Computed values

compound; symmetry; case; theory; remark; electron effective mass m* [m_e]; experimental value
KBiZrTiO6; Cm; -; DFT-PBEsol; doubtful; 1.83; -
ordered Cd0.5Zn0.5Ga2O4; F-43m; -3.6% biaxial strain in the (110) plane, other dimensions held; DFT (LDA); -; 0.25; -
KSrCO3F; P-6m2; +1.5% uniaxial strain along [0001], other dimensions held; DFT (r2SCAN); -; 0.61; -
HfPtS4; P2/m; -; PBE+D3(BJ); -; 0.45; -
ordered InSe0.5S0.5; P-6m2; -; r2SCAN+rVV10; -; 0.14; -
ordered Sn0.75Si0.25O2; P2/m; on the lattice of Sn3GeO8; DFT-PBE; -; 0.18; -
tin(II) oxide (SnO); Pmn21; -3% biaxial strain in the (010) plane, other dimensions held; rVV10; -; 0.30; -
ordered Sn0.5Ge0.5Se; Pmn21; -0.75% biaxial strain in the (010) plane; rev-vdW-DF2; -; 0.22; -
inverse spinel Mg2SnO4; Imma; +1.5% shear strain between [010] and [001]; DFT-PBE; -; 0.30; -
SnPbO3; Amm2; -; AM05; -; 0.26; -
InGa2AlO6; R3; -3% biaxial strain in the (0001) plane; DFT (LDA); -; 0.26; -
Si2CO6; C222; -; DFT-PBEsol; -; 0.54; -
ScNbO4; P-4m2; on the lattice of YNbO4; DFT-PBEsol; doubtful; 0.61; -
Cs3ZnCl5; I4/mcm; -; DFT-PBEsol; -; 0.42; -
AlBNAs; P3m1; -; LAK; -; 0.26; -
ordered In0.5Ga0.5S; -; free-standing 2D crystal, +1% uniaxial strain along a shortest lattice vector, other dimensions held; GLLB-SC; -; 0.27; -
HfMoO5; Pmn21; at 6 GPa; DFT-PBEsol; -; 0.98; -
K2CuSb; Cmcm; +1% biaxial strain in the (001) plane; DFT-PBEsol; -; 0.40; -
BeCdSeS; Pmm2; -; DFT (LDA); -; 0.19; -
CaBaZr2O6; P4/mmm; -; DFT (r2SCAN); -; 0.52; -
KCrAs2O7; C2; -3% biaxial strain in the (001) plane; DFT-PBEsol; doubtful: the cells may differ in a second way, such as a distortion that only some of them made, so their differences needn't come from the stated change; 0.72; -
ZrSiN2O; Cc; -; optB88-vdW; -; 2.27; -
SiSbAsO7; P63; at 10 GPa; DFT-PBE; -; 0.45; -
Cd3Bi2S2Cl8; C2/m; -; r2SCAN+rVV10; -; 0.79; -
ordered In0.5Al0.5Sb; P-4m2; +2.4% uniaxial strain along [001], other dimensions held; PBE+D4; -; 0.03; -
KBaZrNbO6; F-43m; -0.8% biaxial strain in the (001) plane; DFT (LDA); -; 0.45; -
ordered Rb0.5Li0.5S; P3m1; -; DFT-PBEsol; -; 0.72; -
ordered GaTe0.25Se0.75; P3m1; -; DFT-PBEsol; -; 0.07; -
Mg3Be3Zn2S8; C2/m; at 2 GPa; WC; -; 0.56; -
WZ indium monophosphide; -; -; DFT-PBEsol; -; 0.05; InP (P63mc): electron mass 0.078 m_e (nanostructure, along c, magneto-photoluminescence up to 29 T)
ordered Cs0.5Na0.5PbCl3; P4/mmm; -; DFT-PBE; -; 0.28; -
ordered CdTe0.5Se0.5; Cm; +3% uniaxial strain along [010], other dimensions held; DFT-PBE; -; 0.05; -